GGA-PBEsol run on SnLi3Ge2 (#63), compare: mixture finished: V0 (PBEsol) = 18.20 Å³ per atom, PBEsol formation enthalpy ΔHf at 0 K = -0.252 eV/atom
GGA-PBEsol run on AlLiO2 (#62), compare: structure finished: V0 (PBEsol) = 7.77 Å³ per atom, PBEsol formation enthalpy ΔHf at 0 K = -2.748 eV/atom [expt.: AlLiO2 (P41212): volume 10.43 Å³/atom (345 K, diffraction); AlLiO2 (γ, P41212): formation enthalpy -1188.7 kJ/mol (298.15 K, solution calorimetry)]
GGA-PBEsol run on Mn4ZnN5 (#87), compare: mixture finished: V0 (PBEsol) = 8.77 Å³ per atom, PBEsol formation enthalpy ΔHf at 0 K = -0.183 eV/atom, maximum local magnetic moment (PBEsol) = 2.71 Bohr magnetons
GGA-PBEsol run on Y3CaO2N2 (#123), compare: mixture finished: V0 (PBEsol) = 13.86 Å³ per atom, PBEsol formation enthalpy ΔHf at 0 K = -2.452 eV/atom
GGA-PBEsol run on Cr2SiO5 (#141), compare: mixture finished: V0 (PBEsol) = 10.66 Å³ per atom, PBEsol formation enthalpy ΔHf at 0 K = -2.294 eV/atom, maximum local magnetic moment (PBEsol) = 2.23 Bohr magnetons
GGA-PBEsol run on MoNiN2 (#194), compare: mixture finished: V0 (PBEsol) = 9.05 Å³ per atom, PBEsol formation enthalpy ΔHf at 0 K = -0.283 eV/atom, maximum local magnetic moment (PBEsol) = 0.22 Bohr magnetons
GGA-PBEsol run on In4CoCu11S16 (#115), compare: mixture finished: V0 (PBEsol) = 18.54 Å³ per atom, PBEsol formation enthalpy ΔHf at 0 K = -0.378 eV/atom, maximum local magnetic moment (PBEsol) = 0.00 Bohr magnetons